Relaxed structures from a DFT study of Mn on Bi's site in Bi2Se3 (R-3m)

They can include metastable forms and reference structures, such as a clean host or a free molecule. Learned potentials proposed many of the starting structures, and made any amorphous part.

A periodic cell (Bi19MnSe30, charge -2), relaxed in DD-RSH-CAM:
50
Lattice="-10.3616 3.5894 0 -4.1447 -4.7858 -9.76 -6.217 -5.9823 9.76" pbc="T T T"
Se -4.175 -4.773 -9.719
Bi -12.411 -2.396 -7.801
Bi -8.272 -2.408 -7.811
Se -14.528 -3.587 -6.308
Se -10.346 -3.618 -6.316
Se -6.226 -3.62 -6.301
Se -12.379 0.051 -6.316
Se -16.598 -4.82 -3.388
Se -12.441 -4.801 -3.393
Se -8.292 -4.798 -3.393
Se -14.488 -1.211 -3.416
Se -10.301 -1.208 -3.363
Se -6.209 -1.168 -3.391
Bi -14.529 -5.979 -1.87
Bi -10.369 -5.985 -1.865
Bi -6.214 -5.991 -1.893
Bi -12.435 -2.414 -1.877
Bi -8.272 -2.388 -1.879
Bi -4.149 -2.391 -1.907
Bi -18.688 -5.978 -1.843
Bi -10.376 1.212 -1.838
Se -12.427 -7.167 0.034
Se -8.294 -7.19 0.01
Se -10.328 -3.588 0.02
Se -8.308 -0.004 0.03
Se -4.169 0.003 0.021
Se -16.578 -7.146 0.056
Se -6.028 -3.697 0.096
Se -14.481 -3.387 0.091
Se -12.703 -0.154 0.183
Mn -14.509 -1.202 1.626
Bi -8.214 -4.766 1.922
Bi -16.51 -4.722 1.918
Bi -12.444 -4.721 1.927
Bi -6.191 -1.287 1.917
Bi -2.112 -1.271 1.95
Bi -10.44 -1.21 1.938
Bi -10.354 -8.357 1.969
Se -5.824 -5.729 3.149
Se -4.17 -2.733 3.187
Se -12.738 -2.229 3.182
Se -8.321 -2.4 3.44
Se -14.493 -5.951 3.451
Se -10.322 -5.919 3.46
Se -8.264 -7.168 6.357
Se -14.6 -3.645 6.394
Se -6.231 -3.602 6.372
Se -10.401 -3.533 6.385
Bi -12.469 -4.778 7.946
Bi -8.296 -4.765 7.905

A periodic cell (Bi19MnSe30, charge -2, net moment 4 μB), relaxed in DD-RSH-CAM with forces of up to 0.10 eV/Å left:
50
Lattice="-10.3616 3.5894 0 -4.1447 -4.7858 -9.76 -6.217 -5.9823 9.76" pbc="T T T"
Se -4.155 -4.782 -9.74
Bi -12.429 -2.398 -7.818
Bi -8.281 -2.388 -7.82
Se -14.529 -3.6 -6.291
Se -10.359 -3.588 -6.305
Se -6.222 -3.588 -6.305
Se -12.411 0.027 -6.304
Se -16.605 -4.803 -3.411
Se -12.458 -4.803 -3.404
Se -8.293 -4.791 -3.41
Se -14.515 -1.201 -3.43
Se -10.341 -1.205 -3.406
Se -6.2 -1.195 -3.407
Bi -18.677 -5.98 -1.854
Bi -14.538 -5.977 -1.87
Bi -10.373 -5.98 -1.879
Bi -6.224 -5.982 -1.894
Bi -12.441 -2.39 -1.883
Bi -8.276 -2.387 -1.876
Bi -4.132 -2.387 -1.897
Bi -10.379 1.199 -1.864
Se -16.599 -7.19 0.025
Se -12.436 -7.188 0.013
Se -8.294 -7.181 0.011
Se -10.357 -3.574 -0.007
Se -6.132 -3.627 0.048
Se -14.493 -3.5 0.043
Se -8.295 0.016 0
Se -4.159 0.005 0.022
Se -12.529 -0.062 0.075
Mn -14.492 -1.191 1.738
Bi -10.353 -8.368 1.947
Bi -8.221 -4.797 1.945
Bi -16.544 -4.719 1.946
Bi -12.419 -4.729 1.931
Bi -10.408 -1.228 1.939
Bi -6.185 -1.247 1.94
Bi -2.11 -1.259 1.95
Se -6.064 -5.887 3.315
Se -4.158 -2.523 3.334
Se -12.532 -2.329 3.323
Se -10.336 -5.951 3.462
Se -14.483 -5.94 3.459
Se -8.289 -2.406 3.468
Se -8.281 -7.178 6.327
Se -14.548 -3.608 6.36
Se -10.374 -3.574 6.353
Se -6.232 -3.599 6.353
Bi -12.454 -4.778 7.906
Bi -8.299 -4.778 7.886

A periodic cell (Bi19MnSe30, charge +4, net moment 2 μB), relaxed in DD-RSH-CAM:
50
Lattice="-10.3616 3.5894 0 -4.1447 -4.7858 -9.76 -6.217 -5.9823 9.76" pbc="T T T"
Bi -12.437 -2.42 -7.802
Bi -8.298 -2.394 -7.788
Se -12.446 0.022 -6.298
Se -14.501 -3.596 -6.246
Se -10.351 -3.586 -6.25
Se -6.235 -3.577 -6.249
Se -16.57 -4.804 -3.49
Se -12.441 -4.786 -3.505
Se -8.291 -4.79 -3.502
Se -14.515 -1.181 -3.494
Se -6.202 -1.204 -3.46
Se -10.307 -1.204 -3.444
Bi -10.366 -5.98 -1.969
Bi -6.216 -5.981 -1.974
Bi -18.656 -5.975 -1.915
Bi -14.503 -5.965 -1.942
Bi -12.424 -2.394 -1.947
Bi -8.273 -2.38 -1.926
Bi -4.137 -2.399 -1.916
Bi -10.364 1.209 -1.881
Se -20.706 -7.164 0.021
Se -16.563 -7.171 0.009
Se -12.446 -7.184 -0.013
Se -8.314 -7.208 -0.022
Se -10.395 -3.594 -0.031
Se -14.522 -3.479 0.048
Se -8.265 0.001 -0.005
Se -4.127 0.024 0.027
Se -6.131 -3.667 0.09
Se -12.545 -0.058 0.086
Mn -14.529 -1.198 1.689
Bi -10.384 -8.361 1.949
Bi -16.584 -4.758 1.92
Bi -12.467 -4.726 1.907
Bi -8.27 -4.792 1.953
Bi -6.186 -1.257 1.977
Bi -2.095 -1.25 1.995
Bi -10.395 -1.225 1.954
Se -6.111 -5.9 3.317
Se -12.597 -2.286 3.308
Se -4.136 -2.571 3.36
Se -14.539 -5.92 3.482
Se -10.392 -5.931 3.475
Se -8.285 -2.414 3.492
Se -8.289 -7.207 6.323
Se -14.54 -3.65 6.321
Se -10.354 -3.562 6.303
Se -6.2 -3.626 6.279
Bi -12.44 -4.787 7.876
Bi -8.29 -4.766 7.865

A periodic cell (Bi19MnSe30, charge +4, net moment 4 μB), relaxed in DD-RSH-CAM:
50
Lattice="-10.3616 3.5894 0 -4.1447 -4.7858 -9.76 -6.217 -5.9823 9.76" pbc="T T T"
Bi -12.439 -2.421 -7.81
Bi -8.294 -2.39 -7.808
Se -14.532 -3.612 -6.259
Se -10.357 -3.582 -6.261
Se -6.228 -3.582 -6.273
Se -12.43 0.026 -6.304
Se -16.574 -4.805 -3.488
Se -12.441 -4.776 -3.503
Se -8.282 -4.774 -3.491
Se -14.496 -1.17 -3.496
Se -6.165 -1.219 -3.47
Se -10.264 -1.203 -3.433
Bi -10.372 -5.973 -1.967
Bi -6.212 -5.975 -1.974
Bi -18.664 -5.958 -1.913
Bi -14.502 -5.96 -1.942
Bi -12.419 -2.391 -1.94
Bi -8.232 -2.399 -1.916
Bi -4.129 -2.401 -1.907
Bi -10.352 1.213 -1.888
Se -10.358 -10.761 0.009
Se -16.58 -7.196 -0.01
Se -12.439 -7.197 -0.016
Se -8.308 -7.173 -0.022
Se -10.385 -3.588 -0.032
Se -14.501 -3.485 0.043
Se -8.274 0.02 -0.02
Se -4.152 0.015 0.025
Se -6.138 -3.669 0.088
Se -12.529 -0.072 0.089
Mn -14.518 -1.2 1.747
Bi -10.38 -8.366 1.943
Bi -16.577 -4.748 1.905
Bi -12.468 -4.722 1.932
Bi -8.275 -4.791 1.953
Bi -6.199 -1.26 1.988
Bi -2.122 -1.259 1.99
Bi -10.416 -1.242 1.953
Se -6.156 -5.927 3.321
Se -12.556 -2.329 3.336
Se -4.173 -2.52 3.372
Se -14.526 -5.926 3.472
Se -10.399 -5.944 3.492
Se -8.301 -2.414 3.515
Se -8.291 -7.222 6.303
Se -14.542 -3.613 6.318
Se -10.353 -3.571 6.306
Se -6.223 -3.606 6.274
Bi -12.447 -4.788 7.872
Bi -8.296 -4.761 7.855

A periodic cell (Bi19MnSe30, charge +2, net moment 2 μB), relaxed in DD-RSH-CAM with forces of up to 0.13 eV/Å left:
50
Lattice="-10.3616 3.5894 0 -4.1447 -4.7858 -9.76 -6.217 -5.9823 9.76" pbc="T T T"
Bi -12.437 -2.414 -7.823
Bi -8.297 -2.386 -7.828
Se -14.511 -3.599 -6.267
Se -10.35 -3.577 -6.28
Se -6.215 -3.572 -6.292
Se -12.429 0.038 -6.312
Se -16.584 -4.799 -3.487
Se -12.446 -4.778 -3.474
Se -8.284 -4.774 -3.469
Se -14.488 -1.184 -3.488
Se -10.279 -1.214 -3.422
Se -6.19 -1.227 -3.446
Bi -6.217 -5.983 -1.96
Bi -18.675 -5.97 -1.925
Bi -14.519 -5.957 -1.931
Bi -10.375 -5.98 -1.935
Bi -12.423 -2.389 -1.933
Bi -8.246 -2.406 -1.879
Bi -4.131 -2.403 -1.906
Bi -10.378 1.193 -1.871
Se -10.356 -10.762 0.001
Se -16.585 -7.198 -0.015
Se -12.439 -7.197 -0.024
Se -8.292 -7.187 -0.029
Se -10.376 -3.59 -0.023
Se -8.287 0.027 -0.015
Se -4.153 0.012 0.017
Se -6.133 -3.656 0.08
Se -14.509 -3.476 0.051
Se -12.549 -0.067 0.102
Mn -14.517 -1.204 1.747
Bi -10.375 -8.362 1.927
Bi -8.248 -4.805 1.94
Bi -16.572 -4.738 1.907
Bi -12.454 -4.709 1.936
Bi -10.405 -1.235 1.956
Bi -6.175 -1.246 1.966
Bi -2.107 -1.249 1.968
Se -6.135 -5.941 3.323
Se -12.541 -2.328 3.34
Se -4.151 -2.512 3.355
Se -14.525 -5.929 3.461
Se -10.378 -5.949 3.472
Se -8.289 -2.421 3.484
Se -8.293 -7.215 6.31
Se -14.58 -3.643 6.329
Se -10.376 -3.558 6.315
Se -6.236 -3.597 6.286
Bi -8.305 -4.76 7.849
Bi -12.45 -4.787 7.873

A periodic cell (Bi19MnSe30, charge +2, net moment 4 μB), relaxed in DD-RSH-CAM:
50
Lattice="-10.3616 3.5894 0 -4.1447 -4.7858 -9.76 -6.217 -5.9823 9.76" pbc="T T T"
Bi -12.441 -2.414 -7.815
Bi -8.3 -2.388 -7.818
Se -14.525 -3.602 -6.268
Se -10.351 -3.583 -6.268
Se -6.243 -3.583 -6.281
Se -12.464 0.015 -6.283
Se -16.555 -4.796 -3.475
Se -12.434 -4.789 -3.486
Se -8.277 -4.787 -3.481
Se -14.518 -1.191 -3.481
Se -10.34 -1.223 -3.453
Se -6.205 -1.212 -3.461
Bi -18.658 -5.985 -1.915
Bi -14.503 -5.964 -1.919
Bi -10.356 -5.979 -1.938
Bi -6.213 -5.973 -1.934
Bi -12.425 -2.386 -1.919
Bi -8.263 -2.39 -1.923
Bi -4.139 -2.388 -1.922
Bi -10.364 1.195 -1.914
Se -20.699 -7.16 0.001
Se -16.573 -7.186 -0.008
Se -12.436 -7.197 -0.028
Se -8.316 -7.181 -0.022
Se -10.394 -3.591 -0.031
Se -14.519 -3.51 0.045
Se -8.271 0.025 -0.02
Se -4.14 0.025 0.016
Se -6.158 -3.66 0.067
Se -12.512 -0.058 0.068
Mn -14.505 -1.203 1.765
Bi -16.592 -4.717 1.944
Bi -12.457 -4.719 1.944
Bi -10.413 -1.237 1.946
Bi -10.386 -8.368 1.953
Bi -8.25 -4.795 1.953
Bi -6.183 -1.261 1.966
Bi -2.117 -1.267 1.957
Se -6.139 -5.91 3.339
Se -12.528 -2.33 3.344
Se -4.142 -2.514 3.365
Se -10.391 -5.956 3.479
Se -14.536 -5.933 3.475
Se -8.275 -2.403 3.492
Se -8.314 -7.213 6.301
Se -14.523 -3.609 6.304
Se -10.342 -3.56 6.31
Se -6.2 -3.609 6.283
Bi -8.294 -4.774 7.842
Bi -12.449 -4.784 7.864

A periodic cell (Bi19MnSe30, charge -2, net moment 4 μB), relaxed in DD-RSH-CAM:
50
Lattice="-10.3616 3.5894 0 -4.1447 -4.7858 -9.76 -6.217 -5.9823 9.76" pbc="T T T"
Se -4.155 -4.782 -9.754
Bi -12.437 -2.399 -7.836
Bi -8.282 -2.387 -7.841
Se -14.53 -3.597 -6.32
Se -10.355 -3.592 -6.332
Se -6.224 -3.591 -6.327
Se -12.412 0.028 -6.33
Se -16.602 -4.801 -3.421
Se -12.457 -4.802 -3.43
Se -8.294 -4.792 -3.419
Se -14.509 -1.208 -3.448
Se -10.324 -1.218 -3.398
Se -6.203 -1.199 -3.432
Bi -18.683 -5.987 -1.889
Bi -14.531 -5.963 -1.878
Bi -10.381 -5.984 -1.909
Bi -6.214 -5.977 -1.904
Bi -12.445 -2.396 -1.896
Bi -8.263 -2.393 -1.887
Bi -4.142 -2.402 -1.908
Bi -10.379 1.198 -1.868
Se -16.596 -7.186 -0.002
Se -12.435 -7.189 -0.009
Se -8.296 -7.183 -0.01
Se -10.356 -3.585 -0.021
Se -14.496 -3.524 0.011
Se -8.298 0.008 -0.007
Se -4.161 0 0.001
Se -6.118 -3.645 0.052
Se -12.526 -0.062 0.05
Mn -14.513 -1.154 1.798
Bi -10.359 -8.363 1.93
Bi -8.224 -4.798 1.928
Bi -16.547 -4.717 1.921
Bi -12.438 -4.73 1.908
Bi -6.19 -1.252 1.925
Bi -10.412 -1.225 1.92
Bi -2.114 -1.249 1.924
Se -6.091 -5.904 3.319
Se -4.155 -2.502 3.333
Se -12.552 -2.325 3.294
Se -10.346 -5.952 3.434
Se -14.49 -5.947 3.439
Se -8.297 -2.403 3.443
Se -8.288 -7.189 6.323
Se -14.553 -3.615 6.339
Se -10.381 -3.582 6.335
Se -6.235 -3.602 6.324
Bi -12.456 -4.779 7.872
Bi -8.308 -4.776 7.854

A periodic cell (Bi19MnSe30, charge +1, net moment 5 μB), relaxed in DD-RSH-CAM with forces of up to 0.14 eV/Å left:
50
Lattice="-10.3616 3.5894 0 -4.1447 -4.7858 -9.76 -6.217 -5.9823 9.76" pbc="T T T"
Se -14.499 -1.191 -9.743
Bi -12.428 -2.408 -7.809
Bi -8.295 -2.382 -7.806
Se -14.523 -3.597 -6.27
Se -10.354 -3.59 -6.268
Se -6.241 -3.583 -6.274
Se -12.432 0.017 -6.274
Se -14.516 -1.191 -3.455
Se -16.575 -4.788 -3.445
Se -12.449 -4.792 -3.445
Se -8.292 -4.788 -3.435
Se -10.335 -1.216 -3.429
Se -6.203 -1.204 -3.444
Bi -18.656 -5.977 -1.889
Bi -14.514 -5.957 -1.891
Bi -10.371 -5.978 -1.899
Bi -6.219 -5.966 -1.91
Bi -12.434 -2.388 -1.902
Bi -8.264 -2.388 -1.888
Bi -4.145 -2.387 -1.899
Bi -10.368 1.2 -1.892
Se -16.591 -7.198 0.004
Se -12.441 -7.201 0.002
Se -8.302 -7.181 0.016
Se -10.377 -3.575 -0.015
Se -8.27 0.023 -0.008
Se -4.148 0.016 0.026
Se -6.14 -3.64 0.078
Se -14.504 -3.492 0.071
Se -12.517 -0.05 0.084
Mn -14.506 -1.2 1.761
Bi -12.437 -4.724 1.949
Bi -10.406 -1.237 1.949
Bi -10.374 -8.375 1.973
Bi -8.236 -4.803 1.972
Bi -16.559 -4.727 1.96
Bi -6.181 -1.255 1.965
Bi -2.113 -1.261 1.963
Se -6.114 -5.916 3.358
Se -4.149 -2.517 3.36
Se -12.526 -2.328 3.353
Se -10.359 -5.963 3.494
Se -14.493 -5.937 3.496
Se -8.28 -2.4 3.502
Se -8.304 -7.203 6.316
Se -14.529 -3.601 6.318
Se -10.352 -3.554 6.322
Se -6.215 -3.597 6.311
Bi -12.446 -4.773 7.869
Bi -8.294 -4.772 7.862

A periodic cell (Bi19MnSe30, net moment 4 μB), relaxed in DD-RSH-CAM with forces of up to 0.11 eV/Å left:
50
Lattice="-10.3616 3.5894 0 -4.1447 -4.7858 -9.76 -6.217 -5.9823 9.76" pbc="T T T"
Bi -12.448 -2.401 -7.826
Bi -8.304 -2.369 -7.83
Se -14.527 -3.595 -6.285
Se -10.359 -3.58 -6.285
Se -6.248 -3.567 -6.293
Se -12.464 0.026 -6.297
Se -16.573 -4.787 -3.465
Se -12.452 -4.788 -3.472
Se -8.294 -4.783 -3.459
Se -14.517 -1.203 -3.474
Se -10.346 -1.235 -3.415
Se -6.218 -1.221 -3.446
Bi -18.666 -5.996 -1.91
Bi -14.518 -5.96 -1.912
Bi -10.37 -5.985 -1.937
Bi -6.206 -5.975 -1.923
Bi -12.439 -2.4 -1.897
Bi -8.274 -2.397 -1.893
Bi -4.141 -2.398 -1.92
Bi -10.359 1.184 -1.88
Se -20.698 -7.164 -0.01
Se -16.587 -7.187 -0.011
Se -12.447 -7.197 -0.026
Se -8.321 -7.193 -0.024
Se -10.38 -3.6 -0.019
Se -14.537 -3.549 0.017
Se -8.27 0.027 -0.012
Se -4.136 0.017 0
Se -6.112 -3.651 0.086
Se -12.517 -0.054 0.07
Mn -14.496 -1.167 1.768
Bi -10.384 -8.347 1.94
Bi -16.58 -4.714 1.945
Bi -12.447 -4.715 1.931
Bi -10.413 -1.237 1.94
Bi -8.216 -4.792 1.954
Bi -6.185 -1.25 1.95
Bi -2.125 -1.238 1.951
Se -6.098 -5.92 3.34
Se -12.537 -2.318 3.325
Se -4.134 -2.485 3.363
Se -10.372 -5.952 3.461
Se -14.528 -5.94 3.467
Se -8.267 -2.407 3.488
Se -8.286 -7.215 6.306
Se -14.534 -3.625 6.312
Se -10.354 -3.587 6.298
Se -6.206 -3.604 6.284
Bi -8.296 -4.788 7.829
Bi -12.442 -4.79 7.855
